Calculated properties

Experimentally, unstrained Ba2Ge (Pnma) has a volume of 38.42 Å³/atom (diffraction). Ba₂Ge in Pnma (-1% uniaxial strain parallel to [100]) was studied in SevenNet-l3i5+D3(BJ) (machine-learned potential), where its volume equals 39 Å3/atom. Cs₂SnPbCl₆ in P4/mmm (under biaxial strain of +2% in the (001) plane) was studied in PET-MAD-S 1.6+D3(BJ) (machine-learned potential), where its volume equals 36 Å3/atom. When KNO2 (Cm) is measured, the volume is 18.41 Å³/atom (diffraction). Within WC, KNO₂ (potassium nitrite) in Cm is found to have a volume of 19 Å3/atom. In experiments on unstrained CrO3 (Ama2), the volume is 14.71 Å³/atom (diffraction). CrO₃ (chromium trioxide) in Ama2 (-1.5% uniaxial strain parallel to [001]) was studied in PET-OMAD-S+D3(BJ) (machine-learned potential), where its volume equals 14 Å3/atom. PtAu in Fd3̄m was studied in EAM (force field), where its volume equals 17 Å3/atom. Within GGA-PBEsol, AuAg₉InSn in P4mm is found to have a volume of 18 Å3/atom. Sr₃CrN₃ in P6₃/m (at 5 GPa) was studied in vdW-DF-cx, where its volume equals 18 Å3/atom. ordered Mg₀.₅Zn₀.₅O in Cm was studied in PET-MAD-S 1.6 (machine-learned potential), where its volume equals 12 Å3/atom. Within Stillinger-Weber (force field), ordered CdS₀.₅Se₀.₅ in P3m1 (+1% uniaxial strain parallel to [112̄0]) is found to have a volume of 26 Å3/atom. Within SevenNet-l3i5 (machine-learned potential), Ba2TiSnO6 in Fm-3m is found to have a volume of 14 Å3/atom. In the lab, HfN (Fm-3m) shows a volume of 11.53 Å³/atom (diffraction). Within GGA-PBE, rock-salt HfN in Fm-3m is found to have a volume of 12 Å3/atom. BeAl in P-6m2 (at 8 GPa) was studied in rev-vdW-DF2, where its volume equals 12 Å3/atom. MoCr₂Sn₆ in C222 was studied in PET-OMat-S (machine-learned potential) (remark: not the ground state), where its volume equals 21 Å3/atom. Within WC, ordered Mg₀.₅Zn₀.₅Ni in Fm3̄m is found to have a volume of 12 Å3/atom. Within GGA-PBEsol, Pd₃Al in Pm3̄m is found to have a volume of 14 Å3/atom. NaLiNb₂O₆ in R3 (-1% uniaxial strain parallel to [0001]) was studied in GGA-PBEsol, where its volume equals 11 Å3/atom. Experimentally, RbAgO (I4/mmm) has a volume of 23.74 Å³/atom (diffraction). RbAgO in I4/mmm was studied in PET-OMAD-S+D3(BJ) (machine-learned potential), where its volume equals 23 Å3/atom. Within GGA-PBE, InGa3AlN5 in Cm (+3% uniaxial strain along [100]) is found to have a volume of 13 Å3/atom. Ga₂B₃N₃P₂ in Cm was studied in GGA-PBE, where its volume equals 10 Å3/atom. As measured, YAlO3 (P63/mmc) has a volume of 12.34 Å³/atom (diffraction). Within PET-MAD-S 1.6 (machine-learned potential), hexagonal YAlO3 in P63/mmc is found to have a volume of 12 Å3/atom. WNbS₄ in P6̄m2 was studied in rev-vdW-DF2, where its volume equals 19 Å3/atom. Within LDA, Ga2TeSe in P-6m2 (at 3 GPa) is found to have a volume of 24 Å3/atom. Within MACE-MPA-0+D3(BJ) (machine-learned potential), Sc₂TaNbO₈ in I4̄ (under biaxial strain of -1% in the (001) plane) is found to have a volume of 11 Å3/atom. B₆N₅P in R32 (at 2 GPa) was studied in GFN1-xTB (tight binding), where its volume equals 9 Å3/atom.